Simulation summary

Crystal & Symmetry & Case & Theory & Remark & Result & experiment \\
\hline
YTiB4 (yttrium titanium boride) & Immm & - & r²SCAN & - & formation energy -0.7 eV per atom & - \\
trigonal InGa$_2$N$_3$ & P3m1, No. 156 & keeping the InAl$_2$N$_3$ lattice & r2SCAN+D3(BJ) & - & calculated band gap 1.0 eV & - \\
monoclinic La$_3$FeNiAu$_2$ & Cm, No. 8 & - & r²SCAN & not the ground state & volume 25 Å³ per atom & - \\
tetragonal SrCuSn$_2$Si & I4mm, No. 107 & - & MS1 & - & volume 23 Å³ per atom & - \\
K2TlVSe4 & I-42m & +2% uniaxial strain along [001], other dimensions held & PBEsol & - & lowest optical phonon at the zone centre (negative if imaginary) 43.07 cm⁻¹ & - \\
trigonal Ti$_3$Pt$_3$Sn$_2$Si & P3m1, No. 156 & - & PBEsol & doubtful & static dielectric constant 25 & - \\
RuIrGe2 & P4/mmm & - & PBEsol & - & elastic constant C44 74.65 GPa; Drude plasma energy (mean over directions) 6.465 eV; Drude plasma energy (in the basal plane) 6.506 eV; Drude plasma energy (along c) 6.381 eV; resistivity times mean free path, ρλ (mean over directions) 8.880 10⁻¹⁶ Ω m²; resistivity times mean free path, ρλ (in the basal plane) 8.314 10⁻¹⁶ Ω m² & - \\
trigonal AlGa$_7$N$_8$ & P3m1, No. 156 & - & evGW0@r2SCAN & - & calculated band gap 3.7 eV & - \\
rhombohedral Sr$_2$LaTaO$_6$ & R-3, No. 148 & - & CAM-B3LYP & - & volume 15 Å³ per atom & - \\
1T-HfS2 & P-3m1 & -3% uniaxial strain along [11-20] & r2SCAN+D3(BJ) & - & lowest optical phonon at the zone centre (negative if imaginary) 157.2 cm⁻¹; mean lattice thermal conductivity at 300 K 14.84 W/(m K); lattice thermal conductivity across the c axis at 300 K 20.76 W/(m K); lattice thermal conductivity along the c axis at 300 K 3.014 W/(m K); mean lattice thermal conductivity at 300 K with a single isotope of each element 14.96 W/(m K) & - \\
Rb2ZnH4 & I4/mmm & - & HSE06 & - & calculated smallest direct gap 3.223 eV & - \\
tetragonal Ba$_2$Sr$_2$Ag & P4/mmm, No. 123 & - & LDA & - & density of states within about 0.2 eV of the Fermi level 1.004 states/eV per atom & - \\
tetragonal indium tantalate (InTaO$_4$) & I4$_1$md, No. 109 & - & PBEsol & - & formation energy -2.4 eV per atom & - \\
monoclinic Li$_2$MgSnSe$_2$Te$_2$ & C2, No. 5 & - & PBEsol & - & mean electron effective mass 0.20 electron masses & - \\
Sc3C & R-3c & on the lattice of Sc3O & MS1 & - & density of states within about 0.2 eV of the Fermi level 1.218 states/eV per atom & - \\
rhombohedral GeSc$_2$Te$_4$ & R-3m, No. 166 & (0001) plane strained biaxially by +1.5% & r2SCAN+rVV10 & - & lowest optical phonon at the zone centre (negative if imaginary) 43.48 cm⁻¹ & - \\
rhombohedral KAgF$_6$ & R-3m, No. 166 & - & PBEsol & - & hole mass (harmonic mean over directions) 4.095 m_e; shear modulus (Hill average) 6.74 GPa; Young's modulus (Hill average) 17.92 GPa; elastic constant C11 27.45 GPa; elastic constant C12 13.89 GPa & - \\
orthorhombic HfSn$_2$ & Cmcm, No. 63 & ε$_{biax}$ = -2.25% in the (001) plane, all other strains zero & optPBE-vdW & - & density of states within about 0.2 eV of the Fermi level 0.377 states/eV per atom; energy relative to the unstrained cell 13.49 meV/atom; mean in-plane stress, positive in tension -4.310 GPa & - \\
elpasolite Cs2KInF6 & Fm-3m & - & OFR2 & - & volume 19 Å³ per atom & - \\
rhombohedral Nb$_3$V$_3$AlSn & R3, No. 146 & - & r2SCAN+rVV10 & - & density of states within about 0.2 eV of the Fermi level 1.333 states/eV per atom & - \\
rhombohedral Rb$_3$NbSe$_3$Te & R3m, No. 160 & - & PBEsol & - & static dielectric constant 9 & - \\
orthorhombic Co$_5$Pt & Cmmm, No. 65 & - & rVV10 & - & density of states within about 0.2 eV of the Fermi level 1.135 states/eV per atom; spin polarisation near the Fermi level -65.48 %; largest spin moment on one atom 1.660 μB & - \\
tetragonal CdLa$_2$N$_2$ & I4/mmm, No. 139 & - & WC & doubtful: it includes the strain energy of another functional's geometry & formation energy -1.2 eV per atom & - \\
rhombohedral potassium trichloride (KCl$_3$) & R-3m, No. 166 & - & r2SCANh & - & calculated band gap 3.7 eV & - \\
rhombohedral Au$_2$SnSb & R3m, No. 160 & - & r²SCAN & - & calculated band gap 0.0 eV & - \\
rhombohedral gallium(II) sulfide (GaS) & R-3m, No. 166 & - & LDA+SOC & - & calculated smallest direct gap 1.379 eV & GaS (3-layer polytype, R-3m): band gap 2.55 eV (film, room-temperature photoluminescence) \\
cubic Ti$_6$PdSb & Pm-3, No. 200 & - & MACE-MPA-0 (machine-learned potential) & - & shear modulus (Hill average) 53.65 GPa; Young's modulus (Hill average) 143.7 GPa; elastic constant C11 227.9 GPa; elastic constant C12 108.7 GPa; elastic constant C44 50.02 GPa; Poisson's ratio (Hill average) 0.339 & - \\
MnFe2ZnN & P4/mmm & - & PBEsol+DMFT & - & largest lasting moment of a d shell in the paramagnet 2.979 μB; largest instantaneous moment of a d shell 3.272 μB & - \\
orthorhombic ScVB$_4$ & Immm, No. 71 & keeping the ScTaB$_4$ lattice & r²SCAN & - & resistivity at 300 K 17 μΩ cm & - \\
rhombohedral CdAl$_4$As$_4$S & R3m, No. 160 & (10-10) plane strained biaxially by +1% & PBEsol & doubtful & mean electronic relative permittivity 8.966; long-wavelength refractive index (mean over directions) 2.994 & - \\
layered perovskite rubidium tetrafluoromanganate(II) & - & - & PBEsol & - & formation energy -2.6 eV per atom & - \\
In4Al3As2Sb5 & R3m & - & PBEsol & - & formation energy -0.1 eV per atom & - \\